With r2SCAN, we obtain for SrPt3Ga2 [P6/mmm] a volume per atom of 18.4 Å^3/atom. Calculations on NbZn2Al [P4/mmm] with rMS-RPBEl yield a volume per atom of 15.0 Å^3/atom. With LDA, we obtain for NaCl-type scandium monoselenide a volume per atom of 19.1 Å^3/atom. In experiments on it, the volume is 20.09 Å³/atom (diffraction). With WC, we obtain for CsAuICl [Cm] a volume per atom of 55.6 Å^3/atom. With r2SCAN, we obtain for Li2ZnThTe4 [P2/m] a volume per atom of 28.5 Å^3/atom. Calculations on CsRbK2Cl4 [P2/m] with BEEF-vdW yield a volume per atom of 37.5 Å^3/atom. Calculations on zirconium(IV) sulfide [P6_3mc] (-1.5% equibiaxial strain in (0001)) with r²SCAN+D3(BJ) yield a volume per atom of 22.5 Å^3/atom. With PBEsol, we obtain for Li7TaO6 [R3] (-1.2% equibiaxial strain in (0001)) a volume per atom of 9.0 Å^3/atom. Calculations on ZnAs2 [I4122] with PBEsol yield a volume per atom of 20.8 Å^3/atom. When ZnAs2 (P21/c) is measured, the volume is 23.29 Å³/atom (diffraction). With MACE-MPA-0 (machine-learned potential), we obtain for AlBP2 [Pmn2_1] (under uniaxial strain of +0.8% in the [001] direction) a volume per atom of 15.8 Å^3/atom. Calculations on Al3PSb2 [P3m1] with PET-OMAD-S (machine-learned potential) yield a volume per atom of 26.0 Å^3/atom. Calculations on AlB2-type niobium diboride with PBEsol yield a volume per atom of 9.1 Å^3/atom. With HSE06, we obtain for SrPd2SiP [I4mm] a volume per atom of 17.9 Å^3/atom. Calculations on ordered Bi2AsSe0.5S1.5 [Cm] with r2SCAN yield a volume per atom of 27.1 Å^3/atom. Calculations on RbScCdF6 [P312] with PBEsol yield a volume per atom of 18.7 Å^3/atom. With AM05, we obtain for TaRu5Al4 [P4/mmm] a volume per atom of 13.7 Å^3/atom.